Computed values

Cs2MgSi4Te8 in I-42m | r²SCAN | V/N: 43.1 Å^3/atom
β-SnS in Cmcm | HSE06+D3 | V/N: 22.6 Å^3/atom [observed: SnS (Pnma): volume = 24.54 Å³/atom (diffraction)]